DFT results

- Ba2 F6 Mg1 (I4/mmm): HSE06 calculated bandgap energy 9.08 eV
- BaU2O7 (I4/mmm): HSE06 calculated bandgap energy 3.27 eV
- Cd2 I2 S2 Se1 (Amm2): HSE06 calculated bandgap energy 2.20 eV
- claudetite (As₂O₃) (P2₁/c): HSE06 calculated bandgap energy 5.02 eV [lab value: band gap = 4.0 eV (monoclinic)]
- Ba1 Bi1 Cs1 O6 Th1 (F4̄3m): HSE06 calculated bandgap energy 3.16 eV
- Li3 Nb1 Se4 (P4̄3m): HSE06 calculated bandgap energy 3.16 eV
- LaBi2O4Br (P4/mmm): HSE06 calculated bandgap energy 2.01 eV
- C1 Li2 O3 (C2): HSE06 calculated bandgap energy 6.71 eV [lab value: C1 Li2 O3 (C2/c): optical gap = 7.5 eV (roughly, between 7.1 and 7.6 eV by the onset's assumed shape, at 295 K, by reflection electron energy loss spectroscopy)]
- NbPtGe (Pnma): r2SCAN calculated bandgap energy 0.00 eV [lab value: band gap = 0 eV (metallic, no gap)]
- Cl6 Ti1 V2 (C2/m): r2SCAN+rVV10 calculated bandgap energy 0.75 eV
- BaTiS3 (Cm): r2SCAN calculated bandgap energy 0.40 eV [lab value: BaTiS3 (hexagonal, P63cm): band gap = 0.3 eV (approximate value)]
- PbThOS2 (P4/nmm): HSE06 calculated bandgap energy 1.71 eV